Calculations on PbBr2 (space group P63mc) with DFT-LDA yield a calculated direct gap Eg,dir of 2.182 eV. In the lab, PbBr2 (Pnma) shows a band gap of 4.23 eV (from exciton spectrum). Calculations on molybdic oxide-II (space group P2_1/m, no. 11) with WC yield a calculated direct gap Eg,dir of 2.629 eV. In the lab, MoO3 (orthorhombic alpha-MoO3, Pnma) shows a smallest direct gap of 3.2 eV (nanostructure, diffuse reflectance spectroscopy). With HSE06@PBE, we obtain for a (100) film of GaAlO3 (about 12 Å thick (on the ordered crystal's own axes)) a calculated direct gap Eg,dir of 4.738 eV. With DFT-LDA, we obtain for a sheet of alpha-MgCl2 (space group R-3m) (4 layers) a calculated direct gap Eg,dir of 5.163 eV. Measurements on bulk MgCl2 (R-3m) find a band gap of 7.5 eV (estimated from Cl K X-ray emission and absorption spectra). With HSE06@PBE, we obtain for Ga2SeS (space group P3m1, no. 156) a calculated direct gap Eg,dir of 1.936 eV. With HSE06@PBE, we obtain for a sheet of MoSeTe (space group P-3m1) (1 layer) a calculated direct gap Eg,dir of 1.961 eV. With HSE06@PBE, we obtain for a (001)-oriented BC8 carbon surface (H-terminated 4.5 Å slab) a calculated direct gap Eg,dir of 3.649 eV. Measurements on bulk C (diamond, Fd-3m) find a smallest direct gap of 7.02 eV (single crystal, 295 K, type IIb, optical). Calculations on the (11-20) surface of InAl2P2As (space group P3m1) (6.0 Å film) with PBE0@PBE yield a calculated direct gap Eg,dir of 1.994 eV. With HSE06@PBE, we obtain for a (001)-oriented GeSiO4 surface (space group P-42_1m, no. 113) (5.6-Å-thick slab) a calculated direct gap Eg,dir of 5.039 eV. With DFT-LDA, we obtain for MgZnF4 (space group P-42_1m, no. 113) a calculated direct gap Eg,dir of 4.665 eV. Calculations on a sheet of Bi2SSeTe (space group R3m, no. 160) (2-layer-thick film) with PBEsol+D3(BJ) yield a calculated direct gap Eg,dir of 0.712 eV. With HSE06@PBE, we obtain for a (010)-oriented SnSiO4 surface (space group Cmmm, no. 65) (9.8-Å-thick slab) a calculated direct gap Eg,dir of 2.959 eV. With HSE06@PBE, we obtain for a (11-20)-oriented CdHgZn2S4 surface (space group P3m1, no. 156) (6.0-Å-thick slab) a calculated direct gap Eg,dir of 2.862 eV. Calculations on the (100) surface of R-Nb2O5 (space group C2/m) (6.5 Å film) with DFT (PBE) yield a calculated direct gap Eg,dir of 2.823 eV. Experimentally, bulk Nb2O5 (orthorhombic, Pbam) has a band gap of 3.5 eV. With DFT (PBEsol), we obtain for the (0001) surface of beta-Si3N4 (space group P63/m) (7.3 Å film) a calculated direct gap Eg,dir of 1.825 eV. In the lab, bulk Si3N4 (γ, spinel, Fd-3m) shows a band gap of 5.05 eV. Calculations on a (11-20)-oriented potassium yttrium tetrafluoride surface (space group R-3m, no. 166) (5.9-Å-thick slab) with DFT (PBEsol) yield a calculated direct gap Eg,dir of 6.330 eV. Calculations on the (100) surface of InGa2As3 (space group Imm2) (4.1 Å film) with HSE06@PBE yield a calculated direct gap Eg,dir of 2.321 eV. With HSEsol, we obtain for LiCuO2 (space group C2/m, no. 12) a calculated direct gap Eg,dir of 2.675 eV. Calculations on the (010) surface of Pb2ZrTiO6 (space group Amm2) (8.0 Å film) with HSEsol yield a calculated direct gap Eg,dir of 3.860 eV. Calculations on the (0001) surface of ScInO3 (space group R-3) (9.6 Å film) with DFT (PBEsol) yield a calculated direct gap Eg,dir of 2.963 eV. With revPBE, we obtain for a (100)-oriented Mg2CdO3 surface (space group C2/m, no. 12) (13.2-Å-thick slab) a calculated direct gap Eg,dir of 2.191 eV. With revPBE, we obtain for a (110) film of gallium(III) arsenide (t ≈ 8 Å, outermost As atoms replaced with Sb) a calculated direct gap Eg,dir of 0.823 eV. With DFT (PBE), we obtain for AlBAs2 (space group R3m, no. 160) a calculated direct gap Eg,dir of 0.662 eV. Calculations on the (001) surface of HfOS (space group P213) (5.6 Å film) with HSE06@PBE yield a calculated direct gap Eg,dir of 3.884 eV. Calculations on a (311)-oriented strontium boride surface (space group Pm-3m, no. 221) (3.8-Å-thick slab) with HSE06 hybrid DFT yield a calculated direct gap Eg,dir of 0.656 eV. Measurements on bulk SrB6 (cubic hexaboride (CaB6 type), Pm-3m) find a band gap of 1.0 eV (20 K, ARPES). Calculations on a (010) slab of cotunnite (lead dichloride) (space group Pnma, no. 62) (9.0-Å-thick slab) with DFT-LDA yield a calculated direct gap Eg,dir of 3.352 eV. Experiment gives PbCl2 (Pnma) a band gap of 4.86 eV (probably a direct gap, at an unstated temperature, from optical spectra, on microcrystals embedded in NaCl). With vdW-DF-cx, we obtain for a (010)-oriented hafnium titanate surface (space group Pc, no. 7) (9.4-Å-thick slab) a calculated direct gap Eg,dir of 2.991 eV. Calculations on a sheet of 3R-molybdenum(IV) sulfide (1 monolayer) with non-SCC DFTB+LJ (tight binding) yield a calculated direct gap Eg,dir of 2.208 eV. With DFT-LDA, we obtain for lanthanum yttriate (space group P3m1, no. 156) a calculated direct gap Eg,dir of 4.312 eV. With DFT (PBEsol), we obtain for a (11-20)-oriented Ba2PCl surface (space group R-3m, no. 166) (9.2-Å-thick slab) a calculated direct gap Eg,dir of 1.183 eV. With DFT-LDA, we obtain for a sheet of epsilon-indium(II) selenide (space group P-6m2, no. 187) (1 monolayer) a calculated direct gap Eg,dir of 1.598 eV. In the lab, InSe (P-6m2) shows an optical gap of 1.9 eV (film, 2 layers, 300 K, photoluminescence). Calculations on the (100) surface of LaSi2NbO8 (space group I-4m2) (10.3 Å film) with DFT (PBE) yield a calculated direct gap Eg,dir of 2.578 eV.